DFT results

According to DFT-LDA, a sheet of InGaSe2 (Cm) (1 layer) has an electron affinity of 4.32 eV.
According to r2SCAN meta-GGA, the (10-10) facet of wurtzite InN (9.2 Å slab) has an electron affinity of 4.74 eV. In the lab, InN (P63mc) shows an electron affinity of 5.8 eV.
According to DFT-LDA, the (111) facet of cuprite-type Ag2O (8.3 Å slab) has an electron affinity of 5.15 eV.
At the DFT (PBEsol) level, the (010) facet of LiNO2 (Imm2, orthorhombic) (12.9 Å slab) shows an electron affinity of 5.14 eV.
According to DFT-LDA, a freestanding sheet of Cr2Se2Te (R3m, rhombohedral) (thickness 1 layer) (remark: doubtful) has an electron affinity of 5.33 eV.
According to HSE06@PBE, a freestanding sheet of MgBrI (P3m1, trigonal) (3 layers thick) (remark: doubtful) has an electron affinity of 2.54 eV.
At the PBE+D3 level, the (100) facet of AgO4I (I-42m, tetragonal) (10.4 Å slab) shows an electron affinity of 6.03 eV.
According to r2SCAN meta-GGA, the (11-20) facet of Al2PAs (R3m, rhombohedral) (3.9 Å slab) has an electron affinity of 3.69 eV.
According to PBE+D2, the (10-10) facet of hexagonal LiI (11.9 Å slab) has an electron affinity of 2.18 eV. In experiments on LiI (Fm-3m), the electron affinity is 1.4 eV.
At the WC level, the (11-20) facet of Ga2InAs3 (P3m1, trigonal) (4.2 Å slab) shows an electron affinity of 3.56 eV.
According to DFT (PBEsol), the (001) facet of NbYO4 (P2_1, monoclinic) (10.6 Å slab) (remark: doubtful) has an electron affinity of 1.15 eV.
According to PBE0@PBE, the (11-20) facet of Zn2Mg2S3Se (P3m1, trigonal) (9.8 Å slab) has an electron affinity of 2.74 eV.
At the HSE06@PBE level, the (11-20) facet of BiNbLi2O6 (R-3, rhombohedral) (7.9 Å slab) shows an electron affinity of 5.97 eV.
At the r2SCAN meta-GGA level, the (010) facet of Ge5STe4 (Cm, monoclinic) (4.1 Å slab) shows an electron affinity of 3.94 eV.
According to DFT (PBEsol), the (110) facet of YSc2N3 (I4/mmm, tetragonal) (6.9 Å slab) has an electron affinity of 3.18 eV.
According to HSE06@PBE, the (110) facet of zinc blende GaP (F-43m, cubic) (5.8 Å slab) has an electron affinity of 4.82 eV. Measurements on the (110) surface of GaP (F-43m) find an electron affinity of 3.74 eV ((110) face, photoemission ionisation energy less the band gap).